Calculated properties

1. BiSbSe2Te, nanosheet: PBE+D3(BJ) a 4.135 Å, average nearest-neighbor distance ⟨d_NN⟩ 2.896 Å, thickness d from the bottommost to the topmost atom 7.250 Å
2. AlCuAg in No. 107: PBE a 3.163 Å, c 8.876 Å, mass density 7.419 g/cc, average nearest-neighbor distance ⟨d_NN⟩ 2.624 Å, average distance d_avg from Ag to the 14 nearest atoms 2.880 Å
3. GaS, nanosheet, double layer, interlayer rotation 180°, S–S eclipsed across the interface: PBE+D3(BJ) a 3.603 Å, average nearest-neighbor distance ⟨d_NN⟩ 2.356 Å, thickness d from the bottommost to the topmost atom 13.01 Å, spacing d between monolayer centers in the bilayer 8.343 Å
4. WSeTe, nanosheet, 2L, θ = 180°, Te-over-hollow registry: rev-vdW-DF2 a 3.419 Å, average nearest-neighbor distance ⟨d_NN⟩ 2.615 Å, thickness d from the bottommost to the topmost atom 10.45 Å, spacing d between monolayer centers in the bilayer 6.941 Å
5. B1 AlP: PBE a 5.070 Å, mass density 2.953 g/cc, average nearest-neighbor distance ⟨d_NN⟩ 2.535 Å, average distance d_avg from P to the 6 nearest atoms 2.535 Å; vs observed: AlP (cubic, F-43m): density = 2.4 g/cm³ (300 K)
6. SnSiCS, sheet, two layers, parallel, Sn over Sn: PBE+D3(BJ) a 3.488 Å, average nearest-neighbor distance ⟨d_NN⟩ 2.011 Å, thickness d from the bottommost to the topmost atom 11.15 Å, spacing d between monolayer centers in the bilayer 7.260 Å
7. CdCl2, nanosheet, bilayer, parallel stacking, Cl over Cl: PBE+D3(BJ) a 3.843 Å, average nearest-neighbor distance ⟨d_NN⟩ 2.654 Å, thickness d from the bottommost to the topmost atom 9.453 Å, spacing d between monolayer centers in the bilayer 6.538 Å
8. GaIn2Sb3 in No. 119: r2SCAN a 4.545 Å, c 19.24 Å, mass density 5.555 g/cc, average nearest-neighbor distance ⟨d_NN⟩ 2.761 Å, average distance d_avg from Sb to the 4 nearest atoms 2.782 Å
9. TaS2, nanosheet, bilayer, parallel stacking, S over S: PBE+D3(BJ) a 3.307 Å, average nearest-neighbor distance ⟨d_NN⟩ 2.469 Å, thickness d from the bottommost to the topmost atom 9.625 Å, spacing d between monolayer centers in the bilayer 6.486 Å
10. wurtzite InN in P63mc: PBEsol a 3.532 Å, c 5.707 Å, mass density 6.941 g/cc, average nearest-neighbor distance ⟨d_NN⟩ 2.153 Å, average distance d_avg from In to the 4 nearest atoms 2.155 Å; vs observed: a = 3.54, c = 5.74 Å (wurtzite), density = 6.89 g/cm³ (298 K, Archimedean displacement)
11. CsGeI2Br in No. 47: PBEsol a 4.332 Å, b-axis lattice constant 5.462 Å, c 7.944 Å, mass density 4.764 g/cc, average nearest-neighbor distance ⟨d_NN⟩ 3.085 Å, average distance d_avg from Ge to the 6 nearest atoms 2.907 Å
12. NbS2, nanosheet, bilayer, parallel stacking, S above a hollow site: PBE+D3(BJ) a 3.304 Å, average nearest-neighbor distance ⟨d_NN⟩ 2.468 Å, thickness d from the bottommost to the topmost atom 9.067 Å, spacing d between monolayer centers in the bilayer 5.929 Å
13. ordered In0.5Ga0.5S0.5Se0.5, nanosheet: PBE+D3(BJ) a 3.803 Å, average nearest-neighbor distance ⟨d_NN⟩ 2.514 Å, thickness d from the bottommost to the topmost atom 5.051 Å
14. AlCuNi in No. 156: PBEsol a 2.651 Å, c 5.972 Å, mass density 6.820 g/cc, average nearest-neighbor distance ⟨d_NN⟩ 2.462 Å, average distance d_avg from Al to the 12 nearest atoms 2.579 Å
15. NbMoS4 in P-6m2: PBE+D3(BJ) a 3.224 Å, c 11.95 Å, mass density 4.897 g/cc, average nearest-neighbor distance ⟨d_NN⟩ 2.432 Å, average distance d_avg from S to the 3 nearest atoms 2.432 Å
16. ordered Ta0.5Nb0.5N in No. 150: PBEsol a 5.181 Å, c 5.786 Å, mass density 11.18 g/cc, average nearest-neighbor distance ⟨d_NN⟩ 2.073 Å, average distance d_avg from N to the 5 nearest atoms 2.130 Å
17. ReW2 in No. 69: r2SCAN a 3.143 Å, b-axis lattice constant 4.459 Å, c 13.34 Å, mass density 19.68 g/cc, average nearest-neighbor distance ⟨d_NN⟩ 2.712 Å, average distance d_avg from W to the 8 nearest atoms 2.727 Å
18. BiAsSe2Te, nanosheet, bilayer, 180° twist, Te on top of Se: PBE+D3(BJ) a 4.017 Å, average nearest-neighbor distance ⟨d_NN⟩ 2.832 Å, thickness d from the bottommost to the topmost atom 17.34 Å, spacing d between monolayer centers in the bilayer 10.49 Å
19. ordered Cd0.5Zn0.5Se0.25Te0.75 in No. 25: PBE a 4.449 Å, b-axis lattice constant 8.858 Å, c 6.319 Å, mass density 5.449 g/cc, average nearest-neighbor distance ⟨d_NN⟩ 2.650 Å, average distance d_avg from Zn to the 4 nearest atoms 2.652 Å
20. GaTe, sheet, two layers, turned 180°, Te over Te: PBE+D3(BJ) a 4.074 Å, average nearest-neighbor distance ⟨d_NN⟩ 2.561 Å, thickness d from the bottommost to the topmost atom 14.11 Å, spacing d between monolayer centers in the bilayer 9.096 Å
21. ZrSeTe, nanosheet, bilayer, parallel stacking, Se over Te: PBE+D3(BJ) a 3.820 Å, average nearest-neighbor distance ⟨d_NN⟩ 2.753 Å, thickness d from the bottommost to the topmost atom 10.43 Å, spacing d between monolayer centers in the bilayer 7.015 Å
22. 3R-MoSSe: PBE+D3(BJ) a 3.216 Å, c 18.39 Å, mass density 6.258 g/cc, average nearest-neighbor distance ⟨d_NN⟩ 2.444 Å, average distance d_avg from S to the 3 nearest atoms 2.403 Å
23. WS2, sheet, two layers, parallel, S over S: PBE+D3(BJ) a 3.157 Å, average nearest-neighbor distance ⟨d_NN⟩ 2.409 Å, thickness d from the bottommost to the topmost atom 9.823 Å, spacing d between monolayer centers in the bilayer 6.671 Å
24. stannite Cu2MnSnS4 in I-42m: PBE a 5.513 Å, c 10.89 Å, mass density 4.305 g/cc, average nearest-neighbor distance ⟨d_NN⟩ 2.350 Å, average distance d_avg from S to the 4 nearest atoms 2.379 Å; vs observed: a = 5.548, c = 10.844 Å (single crystal, 293 K, single-crystal X-ray diffraction), density = 4.38 g/cm³ (tetragonal)
25. ordered CoPdSi1.5Ge0.5 in No. 6: PBE a 5.451 Å, b-axis lattice constant 3.311 Å, c 6.100 Å, mass density 7.355 g/cc, average nearest-neighbor distance ⟨d_NN⟩ 2.349 Å, lattice parameter β (conventional cell) 90.11 °
26. ordered W0.75Mo0.25 in No. 131: PBE a 5.085 Å, c 5.038 Å, mass density 16.51 g/cc, average nearest-neighbor distance ⟨d_NN⟩ 2.605 Å, average distance d_avg from Mo to the 14 nearest atoms 2.948 Å
27. Pt3Se4Te2, nanosheet: PBE+D3(BJ) a 3.855 Å, average nearest-neighbor distance ⟨d_NN⟩ 2.579 Å, thickness d from the bottommost to the topmost atom 12.56 Å
28. hexagonal La2O3 in No. 164: PBEsol a 3.905 Å, c 6.036 Å, mass density 6.789 g/cc, average nearest-neighbor distance ⟨d_NN⟩ 2.418 Å, average distance d_avg from La to the 7 nearest atoms 2.508 Å; vs observed: a = 3.93, c = 6.139 Å (powder X-ray diffraction), density = 6.51 g/cm³ (approximate)
29. ordered Hf0.5Ti0.5N in No. 187: LDA a 3.007 Å, c 5.186 Å, mass density 10.40 g/cc, average nearest-neighbor distance ⟨d_NN⟩ 2.152 Å, average distance d_avg from N to the 6 nearest atoms 2.167 Å
30. SnS2, sheet, two layers, parallel, S over Sn: PBE+D3(BJ) a 3.659 Å, average nearest-neighbor distance ⟨d_NN⟩ 2.579 Å, thickness d from the bottommost to the topmost atom 8.902 Å, spacing d between monolayer centers in the bilayer 5.941 Å
31. Bi2Te2Se, nanosheet, bilayer, parallel stacking, Te over Se: PBE+D3(BJ) a 4.276 Å, average nearest-neighbor distance ⟨d_NN⟩ 3.050 Å, thickness d from the bottommost to the topmost atom 17.18 Å, spacing d between monolayer centers in the bilayer 9.944 Å
32. ordered InTe0.5Se0.5, nanosheet, bilayer, 180° twist, Se on top of Te: PBE+D3(BJ) a 4.153 Å, average nearest-neighbor distance ⟨d_NN⟩ 2.746 Å, thickness d from the bottommost to the topmost atom 14.83 Å, spacing d between monolayer centers in the bilayer 9.343 Å